| formula | symmetry | case | theory | remark | result | experiment |
|---|---|---|---|---|---|---|
| bismuth magnesium vanadium oxide BiMg2VO6 | Pnma | - | PBEsol | - | formation energy -2.33 eV per atom | - |
| KI | Fm-3m | - | HSE06+D3 | - | formation energy -1.67 eV per atom | formation enthalpy -1.698 eV/atom (298 K, thermochemical tables) |
| K2Mn(SO4)2·2H2O | P-1 | geometry optimized at the r²SCAN+U level | r2SCAN0 | - | computed least direct gap 7.29 eV | - |
| rhenium boride ReB4 | P63/mmc | - | BEEF-vdW | - | bulk modulus 307 GPa | - |
| Ba2YGaTe5 | Cmc21 | - | PBE0 | - | lattice constant a 4.473 Å; lattice constant b 20.435 Å; lattice constant c 14.213 Å | a = 4.441, b = 20.035, c = 14.053 Å (153 K, diffraction, on the paper's own axes) |
| cerium cobalt boride CeCo3B2 | P6/mmm | - | HSE06+D3 | - | lattice constant a 5.127 Å; lattice constant c 2.861 Å | a = 5.057 Å (298 K) |
| tetragonal YLiF4 | - | - | rev-vdW-DF2 | - | volume 12.1 Å³ per atom | volume 11.93 Å³/atom (diffraction) |
| La5Ge3 | P63/mcm | - | PBE+D3 | - | spin moment of La 0.00 μB | - |
| Co2TiGa intermetallic | Fm-3m | - | r²SCAN | - | volume 12.3 Å³ per atom | volume 12.50 Å³/atom (diffraction) |
| calcium platinum oxide CaPtO3 | Cmcm | - | AM05 | - | isotropic shear modulus 74.1 GPa; isotropic Young's modulus 192 GPa; isotropic Poisson's ratio 0.298; elastic constant C11 356 GPa; elastic constant C12 92.6 GPa; elastic constant C13 62.7 GPa | - |
| B2 AuY | Pm-3m | - | PBE+D3 | - | lattice constant a 3.559 Å | a = 3.559 Å (CsCl type, 298 K) |
| Co2TiSi | Fm-3m | - | optB88-vdW | - | lattice constant a 5.745 Å | a = 5.747 Å (polycrystal, 295 K, X-ray diffraction) |
| monoclinic CuO | - | - | r2SCANh | it relaxed far from the starting structure | lattice constant a 4.085 Å; lattice constant b 4.065 Å; lattice constant c 5.139 Å; cell angle β 93.08 degrees | a = 4.684, b = 3.423, c = 5.129 Å (monoclinic tenorite, 300 K, X-ray diffraction, on the paper's own axes) |
| fcc Ir | Fm-3m | - | r²SCAN | - | lattice constant a 3.843 Å | a = 3.839 Å (293 K) |
| chalcopyrite ZnGeAs2 | - | - | revTPSS | - | formation energy -0.10 eV per atom | formation enthalpy -0.19 eV/atom |
| iron chromium oxide FeCr2O4 | Fd-3m | - | HSE06+D3 | D3 may have made this false | volume 10.3 Å³ per atom | volume 10.50 Å³/atom (diffraction) |
| Sn2ZnSr2OS6 | P-421m | single point on the r2SCAN geometry | DD-r2SCANH with spin-orbit coupling | - | computed least direct gap 3.89 eV | band gap 3.52 eV |
| rubidium zirconium fluoride Rb2ZrF6 | P-3m1 | - | vdW-DF2 | - | formation energy -3.70 eV per atom | - |
| D022 Al3Ti | I4/mmm | - | B3LYP | - | formation energy -0.45 eV per atom | formation enthalpy -34 kcal/mol |
| Mo2BC | Cmcm | - | PBEsol | - | bulk modulus 340 GPa | - |
| trirutile-type Ta2NiO6 | - | - | HSE06 | - | computed least direct gap 4.52 eV | - |
| rhombohedral AlPrO3 | - | - | r2SCAN+rVV10 | - | lattice constant a 5.339 Å; lattice constant c 12.963 Å | a = 5.334, c = 12.97 Å (rhombohedral, hexagonal cell) |
| Tl6SI4 | P4/mnc | - | PBEsol | - | volume 35.6 Å³ per atom | volume 36.69 Å³/atom (293 K, diffraction) |
| monoclinic CuF2 | - | - | r2SCAN-L | - | lattice constant a 3.399 Å; lattice constant b 4.520 Å; lattice constant c 5.322 Å; cell angle β 120.76 degrees | a = 3.294, b = 4.568, c = 5.358 Å (4.2 K, neutron powder diffraction, on the paper's own axes) |
| β-GaLiO2 | - | - | r2SCAN+D4 | - | lattice constant a 5.378 Å; lattice constant b 6.323 Å; lattice constant c 4.986 Å | a = 5.402, b = 6.372, c = 5.007 Å (orthorhombic wurtzite-like, 300 K, Pna21 setting, on the paper's own axes) |
| YbP | Fm-3m | - | optB88-vdW | - | lattice constant a 5.611 Å | a = 5.555 Å (NaCl type) |
| delafossite CrCuO2 | - | - | RPBE | the highest of several in any direction | LO phonon at Γ 672 cm⁻¹ | - |
| cubic Co3O4 | - | - | rVV10 | in its own antiferromagnetic order | magnetic moment 0.00 μB per atom | - |
| MnGa4 intermetallic | Im-3m | - | LAK | - | lattice constant a 5.716 Å | a = 5.596 Å (cubic PtHg4 type, 300 K, powder X-ray diffraction) |
| cubic CdF2 | - | single point on the r2SCAN geometry | r2SCAN with independent particles and HSE06's gap, at long wavelengths | - | refractive index 1.59; birefringence 0.000 | refractive index 1.56 (at 589 nm, 298 K) |
| CaV2O6 | C2/m | - | PBE+U | it relaxed far from the starting structure | volume 15.7 Å³ per atom | - |
| cobalt tantalum oxide CoTa2O6 | P42/mnm | - | HSE06+D3 | D3 may have made this false | spin moment of Co 2.63 μB | - |